{"compound": "Ag2H2OTe", "space_group": "Pm", "method": "DFT-PBEsol", "volume [Å³/atom]": 16}
{"compound": "Gd2Au2GaBi", "space_group": "P-6m2", "method": "DFT-r2SCAN", "magnetic moment [μB/atom]": 2.5}
{"compound": "Ti2Nb3VN6", "space_group": "P3m1", "method": "DFT-PBEsol", "density [g/cm³]": 7.223, "mean distance to the nearest neighbour [Å]": 2.123, "lattice constant a [Å]": 3.006, "lattice constant c [Å]": 14.97, "mean distance from the V site to its 6 nearest neighbours [Å]": 2.082}
{"compound": "InGa2PBi2", "space_group": "I-4m2", "method": "rev-vdW-DF2", "calculated band gap [eV]": 0.0}
{"compound": "Sr2OBr2", "space_group": "Cmmm", "method": "DFT-r2SCAN", "electron effective mass [m_e]": 0.46}
{"compound": "AuAg2CuIn", "space_group": "R3m", "system": "under 4 GPa pressure", "method": "DFT-r2SCAN", "lattice constant a [Å]": 2.963, "lattice constant c [Å]": 33.29, "density [g/cm³]": 11.63, "mean distance to the nearest neighbour [Å]": 2.745, "shortest distance from In to its first shell of neighbours [Å]": 2.717, "longest distance from In to its first shell of neighbours [Å]": 2.963}
{"compound": "In2SeS", "space_group": "P-6m2", "system": "-0.8% (0001) biaxial strain", "method": "PBE+D3", "electron effective mass [m_e]": 0.11}
{"compound": "TaSe2", "space_group": "R-3m", "method": "vdW-DF2", "calculated band gap [eV]": 0.0, "experiment": "TaSe2 (P63/mmc): band gap = 0 eV (a metal, no gap)"}
{"compound": "antifluorite Li2Te", "space_group": "Fm-3m", "method": "PBE+D4", "hole mass (harmonic mean over directions) [m_e]": 0.456, "shear modulus (Hill average) [GPa]": 19.55, "Young's modulus (Hill average) [GPa]": 47.63, "elastic constant C11 [GPa]": 49.29, "elastic constant C12 [GPa]": 17.57}
{"compound": "WC-type MoN", "space_group": "P-6m2", "method": "DFT-PBEsol", "volume [Å³/atom]": 10, "experiment": "MoN (P63mc): volume = 10.01 Å³/atom (diffraction)"}
{"compound": "dolomite-type SrB2SnO6", "method": "DFT-r2SCAN", "formation energy [eV/atom]": -2.7}
{"compound": "YHfC4", "space_group": "Pmmm", "system": "biaxially strained by +1% in the (001) plane, cell otherwise fixed", "method": "revPBE", "density of states within about 0.2 eV of the Fermi level [states/eV per atom]": 0.203}
{"compound": "AgF", "system": "sheet", "method": "DFT-r2SCAN", "ionization potential [eV]": 5.7}
{"compound": "Cs2FCl", "space_group": "R-3m", "system": "biaxially strained by +2.4% in the (0001) plane, cell otherwise fixed", "method": "DFT-PBEsol", "energy relative to the unstrained cell [meV/atom]": 4.364, "mean in-plane stress, positive in tension [GPa]": 0.867}
{"compound": "MgSn5O6", "space_group": "P4mm", "method": "PBE+D3(BJ)", "volume [Å³/atom]": 17}
{"compound": "KNaH2Te2", "space_group": "Pm", "system": "+2.4% strain applied along the [010] axis", "method": "PBE+D3", "calculated smallest direct gap [eV]": 2.126}